Calculated properties

Compound  Space group  Theory  Result  experiment
Gd2ICl5  Pm  HSE06  calculated smallest valence-to-conduction band separation at the same k-point 3.79 eV; calculated electronic band gap E_g with SOC included 3.41 eV  -
C8H6Br2O2  P2_1/c  r2SCAN+rVV10  calculated smallest valence-to-conduction band separation at the same k-point 3.28 eV  -
C19H15N2P  P-1  HSE06  calculated smallest valence-to-conduction band separation at the same k-point 3.74 eV; calculated electronic band gap E_g with SOC included 3.70 eV  -
BiCrSbO6  P42nm  HSE06  calculated smallest valence-to-conduction band separation at the same k-point 0.96 eV; calculated electronic band gap E_g with SOC included 0.82 eV  -
BaCu2MnCl8  C2/m  HSE06  calculated smallest valence-to-conduction band separation at the same k-point 1.61 eV  -
C13H8ClF2NO  P-1  r2SCAN+rVV10  calculated smallest valence-to-conduction band separation at the same k-point 3.04 eV  -
NaLiIn2I4  P2/m  HSE06  calculated smallest valence-to-conduction band separation at the same k-point 2.81 eV; calculated electronic band gap E_g with SOC included 2.05 eV; calculated minimum direct band gap with spin-orbit coupling 2.70 eV  -
GeAsP  P2_1  r2SCAN+rVV10  calculated smallest valence-to-conduction band separation at the same k-point 1.53 eV  -
Cs4ZrO4  P2_1/c  r2SCAN+rVV10  calculated smallest valence-to-conduction band separation at the same k-point 3.42 eV  -
NaIn3F6  Fm-3m  HSE06  calculated smallest valence-to-conduction band separation at the same k-point 4.06 eV; calculated electronic band gap E_g with SOC included 4.04 eV  -
johachidolite (CaAlB3O7)  -  GW (G₀W₀@r2SCAN)  calculated smallest valence-to-conduction band separation at the same k-point 8.80 eV; Z factor at the valence band edge 0.82; quasiparticle renormalization factor Z at the CBM 0.87  -
beta-K3AlF6  I4/m  HSE06  calculated smallest valence-to-conduction band separation at the same k-point 8.92 eV; calculated electronic band gap E_g with SOC included 8.91 eV  -
RbMnPaO5  Cc  HSE06  calculated smallest valence-to-conduction band separation at the same k-point 2.30 eV; calculated electronic band gap E_g with SOC included 2.17 eV  -
Li2SrMnCl8  P-1  HSE06  calculated smallest valence-to-conduction band separation at the same k-point 1.75 eV  -
BaTiGeO5  C2/c  HSE06  calculated smallest valence-to-conduction band separation at the same k-point 4.37 eV; calculated electronic band gap E_g with SOC included 4.26 eV  -
Ag3Zn2F8  C2/m  r²SCAN  calculated smallest valence-to-conduction band separation at the same k-point 0.28 eV  -
CoP3O9  P-1  HSE06  calculated smallest valence-to-conduction band separation at the same k-point 2.73 eV  -
Cu2SiO3  Cmc2_1  r²SCAN  calculated smallest valence-to-conduction band separation at the same k-point 1.83 eV  -
BaSrBiNbO6  P222  HSE06  calculated smallest valence-to-conduction band separation at the same k-point 3.39 eV; calculated electronic band gap E_g with SOC included 2.94 eV; calculated minimum direct band gap with spin-orbit coupling 2.94 eV  -
Ag2PuF6  Immm  HSE06  calculated smallest valence-to-conduction band separation at the same k-point 2.66 eV  -
AgFeF4  Pmna  HSE06  calculated smallest valence-to-conduction band separation at the same k-point 3.27 eV  -
RbKAgSb  P2_1/m  HSE06  calculated smallest valence-to-conduction band separation at the same k-point 1.82 eV; calculated electronic band gap E_g with SOC included 1.66 eV; calculated minimum direct band gap with spin-orbit coupling 1.79 eV  -
KTl2In3Br6  C2/m  HSE06  calculated smallest valence-to-conduction band separation at the same k-point 2.39 eV; calculated electronic band gap E_g with SOC included 2.26 eV; calculated minimum direct band gap with spin-orbit coupling 2.27 eV  -
C5H18B9N  P-1  r2SCAN+rVV10  calculated smallest valence-to-conduction band separation at the same k-point 2.95 eV  -
K2PuW3O12  R-3m  r²SCAN  calculated smallest valence-to-conduction band separation at the same k-point 1.23 eV; calculated electronic band gap E_g with SOC included 0.74 eV  -
Rb2PbTh2Te6  C2/m  HSE06  calculated smallest valence-to-conduction band separation at the same k-point 2.68 eV; calculated electronic band gap E_g with SOC included 2.34 eV; calculated minimum direct band gap with spin-orbit coupling 2.54 eV  -
Pb(NH3)2Cl2  C2/m  HSE06  calculated smallest valence-to-conduction band separation at the same k-point 4.58 eV; calculated electronic band gap E_g with SOC included 3.81 eV; calculated minimum direct band gap with spin-orbit coupling 4.15 eV  -
AgPd3Cl8  C2/m  HSE06  calculated smallest valence-to-conduction band separation at the same k-point 1.50 eV  -
Rb2KMg2Cl7  I4/mmm  HSE06  calculated smallest valence-to-conduction band separation at the same k-point 6.54 eV; calculated electronic band gap E_g with SOC included 6.17 eV  -
CsGaCr2O8  C2/m  HSE06  calculated smallest valence-to-conduction band separation at the same k-point 3.96 eV; calculated electronic band gap E_g with SOC included 3.78 eV  -
BiNbO4  C2/c  GW (G₀W₀@r2SCAN)  calculated smallest valence-to-conduction band separation at the same k-point 4.00 eV; Z factor at the valence band edge 0.77; quasiparticle renormalization factor Z at the CBM 0.78; calculated electronic band gap E_g with SOC included 3.66 eV; calculated minimum direct band gap with spin-orbit coupling 3.74 eV  BiNbO4 (phase not stated): band gap 3.5 eV; BiNbO4 (P-1): optical gap 3.36 eV (at an unstated temperature, by diffuse reflectance, on a polycrystal)
K3NaAu2As2  Pm  HSE06  calculated smallest valence-to-conduction band separation at the same k-point 1.47 eV; calculated electronic band gap E_g with SOC included 1.23 eV; calculated minimum direct band gap with spin-orbit coupling 1.39 eV  -